[HSE06@PBE] CsBiF6 (R-3): calculated minimum vertical band gap = 5.328 eV
[PBE+D3(BJ)] cristobalite-type aluminum phosphate (I-4), fixed AlAsO4 cell: calculated minimum vertical band gap = 5.622 eV
[HSE06@PBE] NaBiO2 (C2/c), ε_[001] = -0.75%, uniaxial: calculated minimum vertical band gap = 1.999 eV
[GW (G0W0@PBE)] InGaN2 (P-4m2), +1% biaxial strain in (001), no Poisson relaxation: calculated minimum vertical band gap = 0.809 eV [expt.: In0.5Ga0.5N (alloy, wurtzite, P63mc): band gap = 1.75 eV (film, 295 K, optical absorption)]
[HSE06@PBE] PbZnSSe (P3m1): calculated minimum vertical band gap = 1.687 eV
[PBEsol+U] strontium titanate (SrTiO3) (Amm2), fixed BaTiO3 cell (remark: doubtful): calculated minimum vertical band gap = 2.510 eV [expt.: unstrained SrTiO3 (cubic perovskite, Pm-3m): smallest direct gap = 3.75 eV]
[HSEsol] Sn3SiO8 (Pmmm): calculated minimum vertical band gap = 2.485 eV
[HSE06@PBE] Ga4PAs3 (I-42m), (001) in-plane biaxial strain of -4.5%: calculated minimum vertical band gap = 1.447 eV [expt.: Ga4PAs3 (alloy, F-43m): band gap = 1.72 eV (film, photoluminescence)]